Simulation summary

When Ta₃CN₂ in P6̄m2 is calculated with GGA-PBE (remark: doubtful: it includes the strain energy of another functional's geometry), the energy difference ΔE with respect to the P3̄m1 ordered configuration is -15.43 meV per atom.
When Fe₃SnGe in R3m (under biaxial strain of -0.75% in the (0001) plane) is calculated with MACE-MPA-0 (machine-learned potential), the E_strain is 1.327 meV per atom and the mean biaxial stress (tension positive) is -1.931 GPa.
Experimentally, CuInO2 (R-3m) has a = 3.29, c = 17.39 Å (3-layer polytype, powder). When delafossite CuInO2 in R-3m is calculated with GGA-PBEsol, the a-axis length is 3.310 Å, the length of lattice vector c is 17.31 Å, the ρ_calc is 6.380 g/cm^3 and the mean nearest-neighbour distance is 1.915 Å.
In the lab, unstrained RuGe (B20 cubic, P213) shows a band gap of 0.15 eV (ceramic, electrical resistivity). We ran HSE06 on FeSi-type RuGe (under biaxial strain of -2% in the (111) plane) (remark: doubtful: the step to a band edge, which was taken from another method's bands, may not hold here) and found that its calculated direct band gap is 0.579 eV.
In experiments on SiC (phase not stated), the formation enthalpy is -62.76 kJ/mol (298 K). We ran r2SCAN+rVV10 on SiC in P3m1 (remark: doubtful: it includes the strain energy of another functional's geometry) and found that its ΔE_f is 0.52 eV/atom.
When InAl₂Sb₂As in P3m1 is calculated with PET-OMat-S (machine-learned potential), the C44 is 23.52 GPa.
We ran MACE-MPA-0 (machine-learned potential) on PbHgSe₂ in R3̄m (3 GPa) and found that its atomic volume is 25.5 Å3/atom.
We ran PET-OMAD-S (machine-learned potential) on Zn3PbSSe2Te in Pm (remark: without LO-TO splitting) and found that its highest phonon wavenumber at q = 0 (without LO–TO splitting) is 314 cm^-1.
We ran GGA-PBE on ZnAl in R-3m and found that its D(E) averaged from about 0.2 eV below to about 0.2 eV above E_F is 0.341 states/eV per atom and its average band velocity magnitude at E_F is 13.88 10⁵ m/s.
We ran MACE-MPA-0 (machine-learned potential) on CsTiTeSe in Pmm2 (remark: without LO-TO splitting) and found that its highest phonon wavenumber at q = 0 (without LO–TO splitting) is 184 cm^-1.
In the lab, BeSe (zincblende, F-43m) shows a bulk modulus of 92 GPa. When wurtzite BeSe in P63mc is calculated with GFN1-xTB (tight binding), the incompressibility is 89 GPa.
When a 2D sheet of HfSnSeS₃ (in-plane uniaxial ε = +0.8%, ⊥ shortest lattice translation) is calculated with HSE06, the calculated band gap E_g is 0.94 eV.